Calculated properties

Calculations on Al$_2$Mg$_6$Sr (No. 123) ((001) biaxial strain, ε = -0.75%) with r2SCAN yield an a of 4.578 angstrom, a cell parameter along the c axis of 10.33 angstrom, a calculated density of 2.204 g/cm³, a mean nearest-neighbour distance of 2.929 angstrom, a shortest center-to-vertex distance in the Sr coordination polyhedron of 3.488 angstrom and a d$_{max}$ from Sr to its first coordination shell of 3.748 angstrom.
With r2SCAN, we obtain for Ga$_2$Se$_2$Te (No. 109) ((100) biaxial strain, ε = +1%) a mean atomic volume of 29.6 A^3/atom. When unstrained Ga2Se2Te (I41md) is measured, the volume is 28.26 Å³/atom (diffraction).
Calculations on RuOCl$_2$ (No. 71) with vdW-DF-cx yield an electronic density of states near the Fermi level (within about 0.2 eV) of 0.246 states/eV per atom and a mean Fermi speed of 7.161 10⁵ m/s.
Calculations on TiVMoN3 (P3m1) with SCAN yield a theoretical E$_{gap}$ of 0.00 eV.
With r2SCAN, we obtain for NaAc2FeO6 (Fm-3m) (remark: not the ground state) a formation energy per atom of -2.67 eV per atom.
Calculations on GeO$_2$ (No. 61) with TPSS yield a strong optical absorption onset E$_{onset}$ at 10 μm⁻¹ of 4.573 eV, a R(589 nm) of 12.47 %, a refractive index at 589 nm of 2.092, an imaginary refractive index (589 nm) of 0.000, a refractive index at 193 nm of 2.315 and an imaginary refractive index (193 nm) of 0.472. When GeO2 (amorphous) is measured, the refractive index is 1.607 (at 589 nm).
Calculations on CuPTe3 (P42/mnm) with PBEsol yield a mean atomic volume of 26.4 A^3/atom.
With r2SCAN, we obtain for Al$_2$FeSc$_6$ (No. 189) an electronic density of states near the Fermi level (within about 0.2 eV) of 1.063 states/eV per atom.